r2SCAN meta-GGA run on orthorhombic LaNaP2O7 (Pnma, orthorhombic) finished: average volume per atom = 13.3 Å³/atom
r2SCAN meta-GGA run on tetragonal intermetallic NbV2Mn3 (P4/mmm, tetragonal) finished: average volume per atom = 14.1 Å³/atom
r2SCAN meta-GGA run on tetragonal intermetallic Ru2PtAl3 (P4/mmm, tetragonal) finished: average volume per atom = 13.5 Å³/atom
r2SCAN meta-GGA run on monoclinic Cu2Mg3As3O12 (C2/c, monoclinic) finished: average volume per atom = 11.9 Å³/atom
r2SCAN+U+rVV10 run on monoclinic cesium cobalt chloride Cs4CoCl6 (Cc, monoclinic) finished: average volume per atom = 36.7 Å³/atom
r2SCAN meta-GGA run on cubic cobalt iridium zinc germanide CoIrZnGe (F-43m, cubic) finished: average volume per atom = 13.0 Å³/atom
r2SCAN+rVV10 run on orthorhombic Sr3Sb4S9 (Pna2_1, orthorhombic) finished: average volume per atom = 25.0 Å³/atom [experimental value: volume = 25.43 Å³/atom (diffraction)]
r2SCAN meta-GGA run on hexagonal intermetallic NaLaGa4 (P-6m2, hexagonal) finished: average volume per atom = 21.2 Å³/atom